DFT results

DFT (r2SCAN) run on As1 La2 Sc1 (I4/mmm) finished: volume = 30 Å³ per atom
DFT (r2SCAN) run on Lu1 Mn1 Si1 (Pnma) finished: volume = 18 Å³ per atom [observed: volume 17.65 Å³/atom (diffraction)]
DFT (r2SCAN) run on As1 B1 Si2 (C222) finished: volume = 16 Å³ per atom
DFT (r2SCAN) run on Mo2 N4 Ni3 (R-3m) finished: volume = 10 Å³ per atom